Computed values

Compound	Space group	System	Functional	Remark	Result	measured
Bi2 In1 Tl1	P3m1	-	GGA-PBEsol	doubtful	electronic density of states near the Fermi level (within about 0.2 eV) 0.123 states/eV per atom	-
Li1 O2 Sb1	P3m1	at 2 GPa	WC	-	calculated minimum direct band gap 1.435 eV	-
Mo2 Nb2 W1	C2/m	+2.4% uniaxial strain along [010]	PET-MAD-S 1.6 (machine-learned potential)	-	atomic volume 16.8 Å3/atom	-
Hg1 S1	P63mc	+1.5% biaxial strain in the (0001) plane	GGA-PBEsol	-	lowest q = 0 optical phonon frequency ν_opt (minus sign if imaginary) 22.50 cm^-1	-
As1 Sb1 Se2 Te1	R3m	-	DFT-LDA	doubtful: the gap is so narrow that the bands may be inverted	directionally averaged hole effective mass (harmonic mean) 0.129 m_e	-
alpha-NiS	P63/mmc	started as P63mc	GGA-PBE	-	atomic volume 13.4 Å3/atom	volume 13.60 Å³/atom (diffraction)
ordered Cs0.5Rb0.5GeCl3	Pm	-	PET-MAD-S 1.6 (machine-learned potential)	-	atomic volume 33.0 Å3/atom	-
Pb3Si2C	I-4m2	-	DFT-LDA	without LO-TO splitting	highest-frequency Γ mode without LO–TO splitting 427 cm^-1	-
rock-salt HfN	-	-	GGA-PBEsol	-	crystallographic density D_x 14.12 g/cm^3; lattice constant a 4.490 Å; mean Hf-site bond distance (CN = 6) 2.245 Å	density 13.84 g/cm³ (fcc, theoretical density), a = 4.525 Å (rock-salt)
Ni1 Pt3 Si4	Cmc21	-3% biaxial strain in the (001) plane, other dimensions held	GGA-PBEsol	-	electronic density of states near the Fermi level (within about 0.4 eV) 0.244 states/eV per atom; half-trace of the in-plane stress tensor (compression negative) -15.93 GPa	-
ordered Y3Sc0.5In0.5N4	C2/m	+1.5% uniaxial strain along [001]	GGA-PBE	-	lattice constant a 22.25 Å; unit-cell parameter b 3.413 Å; unit cell dimension c 6.035 Å; crystallographic density D_x 5.865 g/cm^3; average nearest-neighbour interatomic distance 2.394 Å; shortest center-to-vertex distance in the Y coordination polyhedron 2.377 Å	-
Co2 Fe3 Mn1	P-3m1	+1.5% biaxial strain in the (0001) plane	revPBE	-	electronic density of states near the Fermi level (within about 0.2 eV) 0.856 states/eV per atom; spin polarization near the Fermi level 35.02 %; maximum site-projected spin moment 2.609 μ_B	-
CuPt-ordered Ga2PAs	R3m	+2.4% uniaxial strain along [0001]	GGA-PBE	-	lattice constant a 3.962 Å; unit cell dimension c 19.96 Å; crystallographic density D_x 4.505 g/cm^3; average nearest-neighbour interatomic distance 2.431 Å; shortest center-to-vertex distance in the Ga coordination polyhedron 2.420 Å; d_max from Ga to its first coordination shell 2.525 Å	-
Ag1 Cl2 Li1	R-3m	-	GGA-PBE	-	E_f -1.12 eV/atom	-
Bi1 Sb1 Se3	-	sheet, -2% uniaxial strain along a shortest lattice vector	GGA-PBE	-	valence band maximum below the vacuum level 5.62 eV	-
L12 LuAl3	-	+2% biaxial strain in the (001) plane, other dimensions held	r²SCAN	-	calculated energy band gap 0.00 eV	unstrained LuAl3 (Pm-3m): band gap 0 eV (a metal, no gap)